First-principles data

crystal & space group & case & measured & functional & result \\
\hline
Pb$_{2}$CdSe$_{3}$ & P-3m1 & - & - & HSE06 & V/N 27 Å3/atom \\
Pb5SSe2Te2 & R3m & - & - & PBEsol & min. optical phonon freq. at Γ (imag. as negative) 28.33 1/cm \\
TlPF$_{6}$ & R-3m & +0.8% isotropic strain within the (0001) plane & - & HSE06 & computed min. direct gap 7.441 eV \\
CuInTe2 & I-42d & - & - & PBEsol & min. optical phonon freq. at Γ (imag. as negative) 48.06 1/cm \\
CaZrP & P4/nmm & - & - & PBEsol & ρ$_{0λ}$ within the basal plane 18.98 10⁻¹⁶ Ω m²; ρλ product along [001] 253.6 10⁻¹⁶ Ω m²; Poisson's ratio (Voigt–Reuss–Hill average) 0.253; isotropic aggregate V$_{P}$ 5.762 km/s; S-wave velocity of the polycrystalline material 3.313 km/s; Debye temperature derived from elastic moduli 394.4 K \\
GaAlPdRu & Pmmm & - & - & TPSS & ΔH$_{f}$ -0.7 eV atom⁻¹ \\
CdO & R3m & - & CdO (Fm-3m): volume 12.94 Å³/atom (diffraction) & HSE06 & V/N 16 Å3/atom \\
1T-VSe$_{2}$ & - & +3% shear deformation between [1-100] and [11-20] & - & rVV10 & min. optical phonon freq. at Γ (imag. as negative) 133.8 1/cm \\
Pb$_{2}$AgLiI$_{6}$ & R3 & under 8 GPa pressure & - & r2SCAN & V/N 30 Å3/atom \\
FePdPt2 & P4/mmm & +0.75% uniaxial strain along [110] & - & HSE06 & min. optical phonon freq. at Γ (imag. as negative) 113.0 1/cm \\
Rh2AgSn & Fm-3m & - & - & PBEsol & room-temperature resistivity 6 μΩ-cm \\
LiNaGa2S4 & I-4 & - & - & HSE06 & highest zone-center phonon frequency of the computed cell 364.9 1/cm \\